Simulation summary

GGA-PBE run on ZrSi [No. 63] finished: electronic DOS in a window of about ±0.4 eV centered on the Fermi energy = 0.428 states/eV per atom
rev-vdW-DF2 run on MoReSn2Te8 [No. 156] finished: electronic DOS in a window of about ±0.4 eV centered on the Fermi energy = 0.551 states/eV per atom, spin polarisation of the electronic states near the Fermi level = 1.67 %
GGA-PBEsol run on Hf2ZrNbO8 [P-4m2], +1% biaxial strain in the (110) plane, other dimensions held (remark: doubtful) finished: electronic DOS in a window of about ±0.4 eV centered on the Fermi energy = 0.258 states/eV per atom
optB88-vdW run on WZrS2Te2 [No. 6], +1.6% uniaxial strain along [010] finished: electronic DOS in a window of about ±0.4 eV centered on the Fermi energy = 0.326 states/eV per atom
DFT-LDA run on Sb [No. 65] finished: electronic DOS in a window of about ±0.4 eV centered on the Fermi energy = 0.535 states/eV per atom
PBE+D3(BJ) run on HfVSSe3 [No. 156], +0.5% uniaxial strain along [1-100] finished: electronic DOS in a window of about ±0.4 eV centered on the Fermi energy = 0.437 states/eV per atom, spin polarisation of the electronic states near the Fermi level = 58.24 %, maximum site-projected spin moment = 1.159 μB, energy relative to the unstrained structure = 0.123 meV per atom, stress along the uniaxial loading direction (positive for tension) = 0.507 GPa
GGA-PBEsol run on MnAu [No. 12], -1.5% biaxial strain in the (100) plane, other dimensions held finished: electronic DOS in a window of about ±0.4 eV centered on the Fermi energy = 0.781 states/eV per atom, maximum site-projected spin moment = 3.394 μB, energy relative to the unstrained structure = 7.850 meV per atom, average in-plane stress (tensile positive) = -5.563 GPa [experimental value: unstrained MnAu (distorted CsCl type, P4/mmm): ordered moment = 3.5 μB (for Mn)]
DFT-LDA run on Pt2Re2S7Se [No. 156] finished: electronic DOS in a window of about ±0.4 eV centered on the Fermi energy = 0.737 states/eV per atom, maximum site-projected spin moment = 0.000 μB
GGA-PBE run on NbMnFe4 [No. 187], +2% biaxial strain in the (0001) plane finished: electronic DOS in a window of about ±0.4 eV centered on the Fermi energy = 0.998 states/eV per atom, spin polarisation of the electronic states near the Fermi level = 2.31 %, maximum site-projected spin moment = 3.361 μB, energy relative to the unstrained structure = 9.673 meV per atom, average in-plane stress (tensile positive) = 6.112 GPa
r²SCAN run on WHfV2O8 [No. 65] finished: electronic DOS in a window of about ±0.4 eV centered on the Fermi energy = 0.390 states/eV per atom, spin polarisation of the electronic states near the Fermi level = 93.37 %, maximum site-projected spin moment = 1.591 μB
GGA-PBEsol run on Ti3Ta2NbC6 [No. 156], +2.4% biaxial strain in the (0001) plane finished: electronic DOS in a window of about ±0.4 eV centered on the Fermi energy = 0.299 states/eV per atom, energy relative to the unstrained structure = 21.95 meV per atom, average in-plane stress (tensile positive) = 13.37 GPa
DFT-LDA run on Si5C7 [No. 38], at 2 GPa (remark: doubtful) finished: electronic DOS in a window of about ±0.4 eV centered on the Fermi energy = 0.185 states/eV per atom
DFT-LDA run on Ta6HfC7 [No. 71] finished: electronic DOS in a window of about ±0.4 eV centered on the Fermi energy = 0.302 states/eV per atom
DFT-LDA run on ordered TiSi0.625Ge0.375 [No. 8], at 8 GPa finished: electronic DOS in a window of about ±0.4 eV centered on the Fermi energy = 0.561 states/eV per atom
LDA+U run on Eu3In2O5F2 [No. 139] (remark: doubtful) finished: electronic DOS in a window of about ±0.4 eV centered on the Fermi energy = 0.125 states/eV per atom, spin polarisation of the electronic states near the Fermi level = 82.01 %
GGA-PBEsol run on NbSi7C8 [P3m1], +3% biaxial strain in the (0001) plane, other dimensions held (remark: doubtful: the average over energy may be far from the value at the Fermi level itself, and can even change the other way) finished: electronic DOS in a window of about ±0.4 eV centered on the Fermi energy = 0.127 states/eV per atom
GFN1-xTB (tight binding) run on NbPt3S6Se2 [No. 10], -3% biaxial strain in the (100) plane finished: electronic DOS in a window of about ±0.4 eV centered on the Fermi energy = 0.664 states/eV per atom, energy relative to the unstrained structure = 1.187 meV per atom, average in-plane stress (tensile positive) = -0.262 GPa
PBE+D3(BJ) run on NbMoS3Se [P3m1], at 6 GPa (remark: doubtful) finished: electronic DOS in a window of about ±0.4 eV centered on the Fermi energy = 0.358 states/eV per atom
LDA (VWN) run on AuFeTe2 [No. 164] finished: electronic DOS in a window of about ±0.4 eV centered on the Fermi energy = 0.881 states/eV per atom, maximum site-projected spin moment = 1.049 μB
AM05 run on Mn5Ge3 [P63/mcm] finished: electronic DOS in a window of about ±0.4 eV centered on the Fermi energy = 0.729 states/eV per atom, spin polarisation of the electronic states near the Fermi level = -18.37 %, maximum site-projected spin moment = 3.066 μB [experimental value: ordered moment = 2.35 μB (hexagonal Mn5Si3-type (D8_8), powder, for Mn, 50 K, vibrating sample magnetometry)]
GGA-PBE run on ordered Zr0.5Ti0.5Cu [No. 99] finished: electronic DOS in a window of about ±0.4 eV centered on the Fermi energy = 1.107 states/eV per atom, spin polarisation of the electronic states near the Fermi level = 0.06 %, maximum site-projected spin moment = 0.682 μB
GGA-PBEsol run on CoNi3Si8 [No. 65], +4.5% uniaxial strain along [010] finished: electronic DOS in a window of about ±0.4 eV centered on the Fermi energy = 0.220 states/eV per atom, energy relative to the unstrained structure = 9.256 meV per atom, stress along the uniaxial loading direction (positive for tension) = 4.819 GPa
r²SCAN run on SnZnO2 [P4mm] finished: electronic DOS in a window of about ±0.4 eV centered on the Fermi energy = 0.117 states/eV per atom
GGA-PBE run on ordered Hf0.25Ti0.75Si [No. 31], Pmn21 order with 20% unlike pairs finished: electronic DOS in a window of about ±0.4 eV centered on the Fermi energy = 0.395 states/eV per atom, energy per atom referenced to the P21/m-ordered phase with 30% unlike pairs = -6.434 meV per atom